[rev-vdW-DF2] ZnSnO3 (zinc metastannate) (R3m, rhombohedral), +1.2% biaxial strain in the (0001) plane: lowest optical phonon at the zone centre (negative if imaginary) = 117.2 cm⁻¹
[PBEsol] NbTaP2 (Pmm2, orthorhombic), -2% uniaxial strain along [010] (remark: doubtful): density of states within about 0.2 eV of the Fermi level = 0.111 states/eV per atom
[LDA] B1 lithium fluoride: volume = 7.5 Å³/atom; vs lab value: volume = 8.17 Å³/atom (diffraction)
[PBE] villiaumite (sodium fluoride), +3% shear strain between [001] and [110]: mean distance to the nearest neighbour = 2.358 Å, shortest distance from Na to its first shell of neighbours = 2.358 Å, longest distance from Na to its first shell of neighbours = 2.358 Å
[PET-OMAD-S (machine-learned potential)] SiO2 (C2), -1% biaxial strain in the (001) plane: energy relative to the unstrained cell = 1.226 meV/atom, mean in-plane stress, positive in tension = -1.115 GPa
[PET-OMat-S (machine-learned potential)] NbNa3S4 (I-43m, cubic): formation energy = -1.08 eV/atom
[SevenNet-l3i5 (machine-learned potential)] Al2Y2ScN5 (R3m, rhombohedral): shear modulus (Hill average) = 42.01 GPa, Young's modulus (Hill average) = 114.7 GPa, elastic constant C11 = 215.7 GPa, elastic constant C12 = 95.04 GPa, elastic constant C13 = 93.52 GPa, elastic constant C33 = 285.4 GPa
[PBE] EuTiO3 (europium titanate) (Pm-3m, cubic), +1% uniaxial strain along [110]: net magnetic moment = 1.37 μB/atom; vs lab value: unstrained EuTiO3 (I4/mcm): saturation moment per atom = 1.386 μB (powder, in a saturating field, 1.3 K, saturation magnetisation above 1.4 T)
[r²SCAN+rVV10] Zn3GeO4 (R3m, rhombohedral), +1.5% biaxial strain in the (0001) plane, other dimensions held: mean distance to the nearest neighbour = 1.980 Å, shortest distance from Ge to its first shell of neighbours = 1.955 Å, longest distance from Ge to its first shell of neighbours = 1.997 Å
[WC] ZnAg3 (Pm-3m, cubic): bulk modulus = 119 GPa
[LDA] VCuPCl (Fmm2, orthorhombic) (remark: not the ground state): net magnetic moment = 0.00 μB/atom
[PBEsol] NiCo2RuSi8 (Cm, monoclinic), -1% uniaxial strain along [001]: density of states within about 0.4 eV of the Fermi level = 0.346 states/eV per atom, energy relative to the unstrained cell = 0.626 meV/atom, uniaxial stress, positive in tension = -1.609 GPa
[PBE] LaAlGe (lanthanum aluminum germanide) (P-6m2, hexagonal): density = 5.544 g/cm³, mean distance to the nearest neighbour = 2.776 Å, lattice constant a = 4.327 Å, lattice constant c = 4.406 Å, mean distance from the Al site to its 3 nearest neighbours = 2.498 Å
[r2SCAN] W2PtSi3 (Cm): volume = 14.3 Å³/atom
[r²SCAN+D3(BJ)] trigonal tellurium (P3221, trigonal): volume = 34.2 Å³/atom; vs lab value: volume = 33.99 Å³/atom (diffraction)
[PBE] Mn2Pd3Ag3 (I4mm), +0.75% uniaxial strain along [001]: density of states within about 0.2 eV of the Fermi level = 0.341 states/eV per atom, spin polarisation near the Fermi level = -7.94 %, largest spin moment on one atom = 4.016 μB, energy relative to the unstrained cell = 0.160 meV/atom, uniaxial stress, positive in tension = 0.646 GPa
[PBEsol] AgNi2Ti (Fm-3m, cubic): formation energy = -0.16 eV/atom
[PBEsol+D3] SnAlKO4 (P31c, trigonal): calculated smallest direct gap = 2.730 eV
[HSE06@PBE] Ag2BaGeS4 (I-42m, tetragonal): calculated band gap = 1.60 eV; vs lab value: band gap = 2.02 eV (powder, UV-Vis-NIR diffuse reflectance)
[TPSS] InS (indium monosulfide), two-dimensional crystal, +1.5% uniaxial strain in its plane, at right angles to a shortest lattice vector: ionization energy = 6.42 eV
[PET-OMat-S (machine-learned potential)] sulvanite Cu3VS4 (P-43m): formation energy = -0.62 eV/atom
[PBE] GeSiO4 (I-4, tetragonal), +0.75% biaxial strain in the (110) plane: energy relative to the unstrained cell = 0.271 meV/atom, mean in-plane stress, positive in tension = 0.538 GPa
[r2SCAN] GaScN2 (P4/mmm, tetragonal), at 12 GPa: volume = 10.0 Å³/atom
[PET-OMAD-S (machine-learned potential)] Bi2Sn2Ni3 (C2/m, monoclinic), +1.5% biaxial strain in the (001) plane: volume = 19.1 Å³/atom